Computed values

## RbK2FeO5 in I4/mcm
r2SCAN results
E_form: -1.4 eV per atom

## CsBa2Cr2F11 in I4/mmm
r2SCAN results
E_form: -3.6 eV per atom

## AuRbF6 in P4_2/mcm, no. 132
r2SCAN results
E_form: -1.7 eV per atom

## MnZrSbN in P4/nmm, no. 129
r²SCAN+rVV10 results
E_form: -0.9 eV per atom

## LiPF6 in R3, no. 146
r2SCAN results
E_form: -3.0 eV per atom
measured: LiPF6 (R-3): formation enthalpy = -2296 kJ/mol (298.15 K)

## PbSrSe2 in R-3m, no. 166
r²SCANh results
E_form: -1.5 eV per atom

## delta-YH2 in Fm-3m, no. 225
PBE results
E_form: -0.7 eV per atom
measured: formation enthalpy = -225 kJ/mol, or -0.777 eV per atom

## V4Co3CaO12 in R-3, no. 148
r²SCAN+U results
E_form: -2.2 eV per atom

## CoKS2 in Cmcm, no. 63
r2SCAN results
E_form: -0.8 eV per atom

## KAg2F7 in C2
BEEF-vdW results
E_form: -1.5 eV per atom

## YCoSn in P-62m
PBE results
E_form: -0.5 eV per atom

## Al2Ni2Er3Si2 in Amm2, no. 38
r2SCAN results
E_form: -0.7 eV per atom

## BaBe2B2O6 in C2, no. 5
r2SCAN results
E_form: -2.9 eV per atom

## SnRu2U2 in P4/mbm, no. 127
PBEsol results
E_form: -0.2 eV per atom

## CrBaK2Cl6 in P-1, no. 2
r²SCAN+rVV10 results
E_form: -2.2 eV per atom

## LiMn(O2)(PO4) in P42/m
r²SCAN+U results
E_form: -1.9 eV per atom

## TiRbCl3 in C2/c, no. 15
r²SCAN+U+rVV10 results
E_form: -2.1 eV per atom
measured: TiRbCl3 (phase not stated): formation enthalpy = -246.6 kcal/mol

## Pt2TeCl2 in Imm2, no. 44
rev-vdW-DF2 results
E_form: -0.3 eV per atom

## Sc2O2S in P6_3/mmc, no. 194
HSE06 results
E_form: -3.2 eV per atom
measured: formation enthalpy = -1828 kJ/mol (hexagonal, 298 K)

## PbGeTe2 in R3m, no. 160
r²SCAN+rVV10 results
E_form: -0.2 eV per atom

## K2LuInBr6 in Pc
r²SCAN+rVV10 results
E_form: -1.8 eV per atom

## ErRh2Si in Cmcm, no spin
PBE results
E_form: -1.0 eV per atom

## PdCl2 in Cmcm, no. 63
r²SCAN+rVV10 results
E_form: -0.7 eV per atom
measured: PdCl2 (phase not stated): formation enthalpy = -40.5 kcal/mol (298 K)

## CsSb(PO4)2 in P-3
PBE results
E_form: -2.0 eV per atom